Calculations on trigonal Mg₃Nb₆O₁₁ (P3̄m1) with r2SCAN meta-GGA yield a formation enthalpy of -2.68 eV/atom.
With r2SCAN meta-GGA, we obtain for a random alloy of Zr5Ge2.25Pt0.75 (P63/mcm) a formation enthalpy of -0.85 eV/atom.
Calculations on a random alloy of Pt0.857Hf0.143Se2 (P-3m1) with r2SCAN+rVV10 yield a formation enthalpy of -0.57 eV/atom.
Calculations on anti-La2O3-type Mg₃Sb₂ with r2SCAN+rVV10 yield a formation enthalpy of -0.49 eV/atom. As measured, it has a formation enthalpy of -71.74 kcal/mol (α, 298 K).
With r2SCAN meta-GGA, we obtain for a random alloy of V₀.₅Ta₁.₅O₅ (C2/c) a formation enthalpy of -2.91 eV/atom.
Calculations on monoclinic BiTeI (P2₁/m) with r2SCAN+rVV10 yield a formation enthalpy of -0.40 eV/atom. Experiment gives BiTeI (P3m1) a formation enthalpy of -82.58 kJ/mol (298 K, EMF data of Aliev and Babanly 2008).
With r2SCAN meta-GGA, we obtain for a random alloy of Nb0.5Cr0.5Si2 (P6222) a formation enthalpy of -0.32 eV/atom.
Calculations on FeTaTe3 (P21/m) with r2SCAN+rVV10 yield a formation enthalpy of -0.31 eV/atom.
With r2SCAN meta-GGA, we obtain for tetragonal ScCoC₂ (P4/nmm) a formation enthalpy of -0.35 eV/atom.
With r2SCAN meta-GGA, we obtain for trigonal Ba₃SrNb₂O₉ (P3̄m1) a formation enthalpy of -3.18 eV/atom.
Calculations on orthorhombic Co₂P with r2SCAN meta-GGA yield a formation enthalpy of -0.41 eV/atom. Experimentally, Co2P (Pnma) has a formation enthalpy of -45 kcal/mol, or -0.65 eV/atom (298 K).
Calculations on RhGeS3 (C2/m) with r2SCAN+rVV10 yield a formation enthalpy of -0.43 eV/atom.
Calculations on a random alloy of SrW0.5Cr0.5O4 (I41/a) with r2SCAN meta-GGA yield a formation enthalpy of -2.71 eV/atom.
With r2SCAN+rVV10, we obtain for a random alloy of CuGa₀.₁₂₅Al₀.₈₇₅Te₂ (I4̄2d) a formation enthalpy of -0.39 eV/atom.
Calculations on a random alloy of In0.25Ga0.75Se (R3m) with r2SCAN+rVV10 yield a formation enthalpy of -0.66 eV/atom.
With r2SCAN meta-GGA, we obtain for rhombohedral NiFe(PO₄)₂ (R3) a formation enthalpy of -1.90 eV/atom.
Calculations on InSbSeS2 (P21/m) with r2SCAN+rVV10 yield a formation enthalpy of -0.42 eV/atom.
Calculations on a random alloy of Ta₀.₅Cr₀.₅B₂ (P6/mmm) with r2SCAN meta-GGA yield a formation enthalpy of -0.52 eV/atom.
With r2SCAN meta-GGA, we obtain for a random alloy of Co₂Fe₀.₂₅V₀.₇₅Al (Fm3̄m) a formation enthalpy of -0.42 eV/atom.
With r2SCAN meta-GGA, we obtain for a random alloy of AgIn0.233Al0.767O2 (R-3m) a formation enthalpy of -1.93 eV/atom.
With r2SCAN meta-GGA, we obtain for a random alloy of In0.75Y0.25N (P63mc) a formation enthalpy of -0.49 eV/atom.
Calculations on InV2O5 (Cmcm) with r2SCAN meta-GGA yield a formation enthalpy of -2.36 eV/atom.
With r2SCAN meta-GGA, we obtain for a random alloy of Nb₂Al₀.₇₅In₀.₂₅C (P6₃/mmc) a formation enthalpy of -0.57 eV/atom.
Calculations on orthorhombic AlO(OH) (Cmc2₁) with r2SCAN+rVV10 yield a formation enthalpy of -2.54 eV/atom. Measurements on AlO(OH) (Cmc21) find a formation enthalpy of -994.2 kJ/mol (powder, 298 K, high-temperature oxide-melt drop solution calorimetry).